Simulation summary

Calculations on the (112̄0) surface plane of wurtzite GaSb (12.9 Å thick layer) with HSE06@PBE yield a calculated band gap of 1.14 eV. Experimentally, GaSb (P63mc) has a band gap of 0.84 eV (nanostructure, monochromated valence EELS onset).
With LAK, we obtain for LiNbO3-type LiTaO₃ a calculated band gap of 4.61 eV. When it is measured, the band gap is 4.7 eV.
Calculations on a sheet of InGaSSe (R3m) (2 layers) with HSE06@PBE (remark: doubtful: the k-points may have missed a band edge, or a crossing of bands) yield a calculated band gap of 1.93 eV.
Calculations on the (112̄0) surface plane of rhombohedral ZnSiN₂ (R3m, No. 160) (9.3 Å thick layer) with GLLB-SC yield a calculated band gap of 2.64 eV.
Calculations on the (110) surface plane of tetragonal SiS₂ (I4̄2d, No. 122) (13.4 Å thick layer) with HSE06 yield a calculated band gap of 3.52 eV.
With GLLB-SC, we obtain for a 2D slab of orthorhombic ordered TlCl₀.₅I₀.₅ (Amm2, No. 38) (layer number N = 1) a calculated band gap of 3.91 eV.
Calculations on the (101) surface of Bi2O2Se (I4/mmm) (3.7 Å film) with PBEsol yield a calculated band gap of 1.71 eV.
With HSEsol, we obtain for monoclinic ordered ZnGeAs₁.₅P₀.₅ (C2, No. 5) a calculated band gap of 0.99 eV.
Calculations on a thin (010)-oriented layer of Sc₂In₃AlN₆ (thickness ≈ 10 Å, indices referred to the ordered cell, Sb substituted for the outermost N) with rSCAN yield a calculated band gap of 0.00 eV.
Calculations on GeCSi6 (Pm) with revTPSS yield a calculated band gap of 0.00 eV.
With PBE, we obtain for orthorhombic Nb₃N₅ (Cmcm, No. 63) a calculated band gap of 0.74 eV.
With PBEsol, we obtain for the (100) surface plane of tetragonal LaTeF (P4/nmm, No. 129) (6.4 Å thick layer) a calculated band gap of 0.86 eV.
With HSE06, we obtain for trigonal TiMoCN (P3m1, No. 156) a calculated band gap of 0.00 eV.
With PBE0@PBE, we obtain for a 2D slab of CdI2-type HfS₂ (4L) a calculated band gap of 2.77 eV. Experimentally, bulk HfS2 (1T layered, P-3m1) has a band gap of 2.0 eV.
Calculations on wurtzite AlN (P63mc) with HSE06+D3(BJ) yield a calculated band gap of 5.41 eV. Experiment gives AlN (P63mc) a band gap of 6.2 eV (adamantine, 300 K).
Calculations on a thin (0001)-oriented layer of Si₃N₄ (approximately 7 Å thick) with HSE06@PBE yield a calculated band gap of 3.34 eV.
Calculations on monoclinic ordered Sc₀.₂₅Ga₀.₂₅Al₀.₅N (Pm, No. 6) with GW (G0W0 from PBE) yield a calculated band gap of 4.41 eV.
Calculations on rhombohedral ordered Si₀.₅Ge₀.₅ (R3̄m, No. 166) with HSE06 yield a calculated band gap of 1.01 eV. Experiment gives Si0.5Ge0.5 (alloy, amorphous) an optical gap of 1.45 eV (film, hydrogenated a-Si,Ge:H, about 50 at.% Ge, glow discharge, Tauc plot).
With RPBE, we obtain for the (100) surface of matlockite-type BaFI (P4/nmm) (13.8 Å film) a calculated band gap of 3.62 eV.
With HSE06@PBE, we obtain for a thin (101̄0)-oriented layer of Sr₂MgH₆ (thickness ≈ 9 Å, indices referred to the ordered cell, I substituted for the outermost H) a calculated band gap of 3.02 eV.
Calculations on In2AlP3 (Imm2) with HSE06 yield a calculated band gap of 2.01 eV.
With HSE06, we obtain for the (0001) surface of β-MoSi2 (P6222) (4.4 Å film) a calculated band gap of 0.00 eV.
With HSE06@PBE, we obtain for GaAlO3 (Cm) a calculated band gap of 4.69 eV. Experiment gives GaAlO3 (alloy, R-3c) a band gap of 6.45 eV (film, XPS energy-loss onset).
With PBEsol, we obtain for the (001) surface of rock-salt InN (Fm-3m) (4.6 Å film) a calculated band gap of 0.00 eV. In experiments on bulk InN (phase not stated), the band gap is 0.7 eV (approximate, revised value).